## Sr2B2S5 (P1), K(Sr) defect (8-fold site), 1-in-8 replacement
PBEsol results
remark: doubtful: the moment doesn't fit the electron count, so bands are partly filled on this k-mesh
theoretical widest DOS gap near the Fermi level EF: 2.381 eV
theoretical ε(lowest unoccupied) − ε(highest occupied): 0.000 eV

## Ge3Si13 (C2)
r2SCAN results
theoretical widest DOS gap near the Fermi level EF: 0.625 eV
theoretical ε(lowest unoccupied) − ε(highest occupied): 0.625 eV

## Ag3PSe4 (Pmn2_1), Nb(Ag) defect (site 2 of 2), 1-in-12 replacement
HSE06 results
theoretical widest DOS gap near the Fermi level EF: 0.609 eV
theoretical ε(lowest unoccupied) − ε(highest occupied): 0.609 eV

## TaNbV2O10 (P1), neutral V vacancy (5-fold site), 28-atom cell
DD-RSH-CAM results
remark: doubtful
theoretical widest DOS gap near the Fermi level EF: 4.256 eV
theoretical ε(lowest unoccupied) − ε(highest occupied): 4.256 eV
total spin moment per cell: 1 μB
largest single-site spin moment (m_max): 0.886 μB

## MgZnSe2 (Cm), Cd(Zn) defect (site 1 of 4), 1-in-8 replacement
mBEEF results
theoretical widest DOS gap near the Fermi level EF: 2.513 eV
theoretical ε(lowest unoccupied) − ε(highest occupied): 2.513 eV

## SrB2PtO6 (R-3), Zn at the B position, 1 out of 8
DD-RSH-CAM results
theoretical widest DOS gap near the Fermi level EF: 3.732 eV
theoretical ε(lowest unoccupied) − ε(highest occupied): 0.000 eV
total spin moment per cell: 1 μB
largest single-site spin moment (m_max): 0.266 μB

## γ-lead tetragermanate, V(O) (q = 0) defect (site 2 of 5), simulation box of 28 atoms
DD-RSH-CAM results
theoretical widest DOS gap near the Fermi level EF: 4.505 eV
theoretical ε(lowest unoccupied) − ε(highest occupied): 4.505 eV

## BaAg2GeSSe3 (P1), neutral Se vacancy (site 1 of 3), 32-atom cell
PBEsol results
theoretical widest DOS gap near the Fermi level EF: 0.563 eV
theoretical ε(lowest unoccupied) − ε(highest occupied): 0.563 eV

## SiO2 (C2/m), N substituting for O (site 2 of 8), 1 in 24
SOGGA results
theoretical widest DOS gap near the Fermi level EF: 3.981 eV
theoretical ε(lowest unoccupied) − ε(highest occupied): 0.494 eV
observed: undoped SiO2 (quartz, P3121): band gap = 9.0 eV (approximate)

## nickel(II) orthosilicate spinel, Be(Ni) defect, dopant: Be, 25%
HSE06 results
theoretical widest DOS gap near the Fermi level EF: 4.561 eV
theoretical ε(lowest unoccupied) − ε(highest occupied): 4.561 eV
total spin moment per cell: 6 μB
largest single-site spin moment (m_max): 1.732 μB

## Mg2ScNbO6 (R3), Ru(Nb) defect, 1-in-4 replacement
HSE12s results
theoretical widest DOS gap near the Fermi level EF: 3.490 eV
theoretical ε(lowest unoccupied) − ε(highest occupied): 3.490 eV
total spin moment per cell: 3 μB
largest single-site spin moment (m_max): 1.971 μB

## Cd2Zn5S5Te2 (R3m), N substituting for S (site 1 of 5), 1 in 15
HSE06 results
remark: doubtful
theoretical widest DOS gap near the Fermi level EF: 1.146 eV
total spin moment per cell: 0.000 μB
largest single-site spin moment (m_max): 0.000 μB

## LaAuO3 (P2_1/m), La(Au) (q = 0) defect, simulation box of 30 atoms
HSE12 results
theoretical widest DOS gap near the Fermi level EF: 4.065 eV
theoretical ε(lowest unoccupied) − ε(highest occupied): 4.065 eV

## silver hexafluorotantalate (P4_2/mcm)
DD-r²SCANH results
theoretical widest DOS gap near the Fermi level EF: 7.631 eV
theoretical ε(lowest unoccupied) − ε(highest occupied): 7.631 eV

## cadmium pyroborate (P-1)
RS-DDH results
theoretical widest DOS gap near the Fermi level EF: 5.604 eV
theoretical ε(lowest unoccupied) − ε(highest occupied): 5.604 eV

## GaAlO3 (Cm), Ga(Al) (q = 0) defect (site 1 of 3), simulation box of 30 atoms
LDA results
theoretical widest DOS gap near the Fermi level EF: 2.836 eV
theoretical ε(lowest unoccupied) − ε(highest occupied): 2.836 eV
observed: GaAlO3 (alloy, R-3c): band gap = 6.45 eV (film, XPS energy-loss onset)

## Ca2CoSi2O7 (P-42_1m)
HSE06 results
theoretical widest DOS gap near the Fermi level EF: 4.363 eV
theoretical ε(lowest unoccupied) − ε(highest occupied): 4.363 eV
largest single-site spin moment (m_max): 2.603 μB
observed: ordered moment = 3.1 μB (melilite (averaged tetragonal structure), single crystal, for Co, 2 K, single-crystal neutron diffraction)

## MgCdSSe (Pmc2_1)
DD-r²SCANH results
theoretical widest DOS gap near the Fermi level EF: 3.552 eV
theoretical ε(lowest unoccupied) − ε(highest occupied): 3.552 eV

## CdHgSeTe (P2)
revPBE0 results
theoretical widest DOS gap near the Fermi level EF: 1.395 eV
theoretical ε(lowest unoccupied) − ε(highest occupied): 1.395 eV

## calcium orthogermanate (Fddd), Ga(Ge) defect, 1-in-6 replacement
HSE06 results
theoretical widest DOS gap near the Fermi level EF: 4.497 eV
theoretical ε(lowest unoccupied) − ε(highest occupied): 0.293 eV
total spin moment per cell: 1 μB
largest single-site spin moment (m_max): 0.201 μB

## Hf3Zr2S4Se6, 2D sheet
HISS results
theoretical widest DOS gap near the Fermi level EF: 1.817 eV
theoretical ε(lowest unoccupied) − ε(highest occupied): 1.817 eV

## Ge2Si (C222_1), Bi(Ge) defect (site 2 of 3), 1-in-32 replacement
HSE06 results
theoretical widest DOS gap near the Fermi level EF: 1.077 eV
theoretical ε(lowest unoccupied) − ε(highest occupied): 0.000 eV

## CuAlTe2 (I-42d)
HSE06 results
theoretical widest DOS gap near the Fermi level EF: 2.174 eV
theoretical ε(lowest unoccupied) − ε(highest occupied): 2.174 eV
observed: band gap = 2.06 eV (approximate)

## Sc6MoO12 (R-3), Mn(Sc) defect, 1-in-18 replacement
HSE06 results
theoretical widest DOS gap near the Fermi level EF: 3.153 eV
theoretical ε(lowest unoccupied) − ε(highest occupied): 3.153 eV
total spin moment per cell: 4 μB
largest single-site spin moment (m_max): 3.462 μB

## anorpiment (arsenic(III) sulfide), Br(S) defect (site 5 of 6), 1-in-24 replacement
r²SCAN+D3(BJ) results
theoretical widest DOS gap near the Fermi level EF: 0.849 eV
theoretical ε(lowest unoccupied) − ε(highest occupied): 0.849 eV
observed: undoped As2S3 (amorphous): optical gap = 2.32 eV (300 K, liquid quenched)

## RbIn5S8 (C2/m), As(S) defect (site 2 of 4), dopant: As, 6.25%
r2SCAN results
theoretical widest DOS gap near the Fermi level EF: 1.406 eV
theoretical ε(lowest unoccupied) − ε(highest occupied): 0.000 eV

## Zn2SnSe4 (P-42m)
HSE06 results
theoretical widest DOS gap near the Fermi level EF: 1.374 eV
theoretical ε(lowest unoccupied) − ε(highest occupied): 1.374 eV

## ScIn6GaN8 (C2/m)
HSE06 results
theoretical widest DOS gap near the Fermi level EF: 1.305 eV
theoretical ε(lowest unoccupied) − ε(highest occupied): 1.305 eV

## InBiO4 (P2/c), F(O) defect (next to 2 Bi and 1 In), 1-in-16 replacement
HSE06 results
theoretical widest DOS gap near the Fermi level EF: 1.522 eV
theoretical ε(lowest unoccupied) − ε(highest occupied): 0.000 eV

## Zn2WO4 (C2/c)
HSE06 results
theoretical widest DOS gap near the Fermi level EF: 2.074 eV
theoretical ε(lowest unoccupied) − ε(highest occupied): 2.074 eV

## Ca2BeN2 (I4/mmm), O substituting for N, 1 in 10
PBEsol results
theoretical widest DOS gap near the Fermi level EF: 0.864 eV
theoretical ε(lowest unoccupied) − ε(highest occupied): 0.000 eV

## W2S2SeTe (P3m1), V(S) (q = 0) defect (site 3 of 4), simulation box of 36 atoms
PBEsol0 results
remark: doubtful: the run may have ended in a false, metastable or unconverged electronic or spin state
theoretical widest DOS gap near the Fermi level EF: 0.761 eV
theoretical ε(lowest unoccupied) − ε(highest occupied): 0.761 eV